r2SCAN predicts that Ba3Ta4O12 (P4/mmm) has a bulk modulus B of 204 GPa.
r2SCAN gives Ti2Cd (I4/mmm) a bulk modulus B of 99 GPa.
r2SCAN+rVV10 gives niobium monoselenide (P6_3/mmc) a bulk modulus B of 161 GPa.
LDA predicts that B31 nickel monosilicide has a bulk modulus B of 195 GPa. In the lab, it shows a bulk modulus of 165 GPa (powder, 300 K, synchrotron X-ray diffraction in a diamond anvil cell).
r2SCAN predicts that Hf3Zr2Ge3 (Cmcm) has a bulk modulus B of 136 GPa.
r2SCAN predicts that Ba2LaCu3O7 (Pmmm) has a bulk modulus B of 125 GPa.
r2SCAN gives γ-Ni2Zn11 a bulk modulus B of 118 GPa.
r2SCAN predicts that Fe2Ir (Cmcm) has a bulk modulus B of 221 GPa.
r2SCAN predicts that La2Sc2O (P4/mmm) has a bulk modulus B of 61 GPa.
r2SCAN+rVV10 gives ZrVGe (I4/mmm) a bulk modulus B of 137 GPa.
r2SCAN predicts that Mg2ZnSeS2 (Cmc21) has a bulk modulus B of 61 GPa.
r2SCAN+rVV10 predicts that Sr2MgUO6 (P2_1/c) has a bulk modulus B of 125 GPa.
r2SCAN+rVV10 predicts that Zr5Sb3Se (P6_3/mcm) has a bulk modulus B of 121 GPa.
r2SCAN gives VCu2 (Cmme) a bulk modulus B of 174 GPa.
r2SCAN+rVV10 gives Tb4Se3 (R-3m) a bulk modulus B of 75 GPa.
r2SCAN gives Sc3SiSe2 (Immm) a bulk modulus B of 84 GPa.
r2SCAN+D4 predicts that SbB15Se16 (Cm) has a bulk modulus B of 38 GPa.
r2SCAN+rVV10 gives In4Te3 (Pnnm) a bulk modulus B of 31 GPa.
r2SCAN+U predicts that Li2Mn2O3 (R-3m) has a bulk modulus B of 128 GPa.
r2SCAN+rVV10 predicts that MgZnGe (Pnma) has a bulk modulus B of 74 GPa.
r2SCAN predicts that Zr2V2FeCo (C2/m) has a bulk modulus B of 145 GPa.
PBEsol predicts that L12 ScPt3 has a bulk modulus B of 228 GPa.
r2SCAN+rVV10 gives BaPb2Cl6 (P-31m) a bulk modulus B of 24 GPa.
r2SCAN gives Ti2Ta3W (P-1) a bulk modulus B of 182 GPa.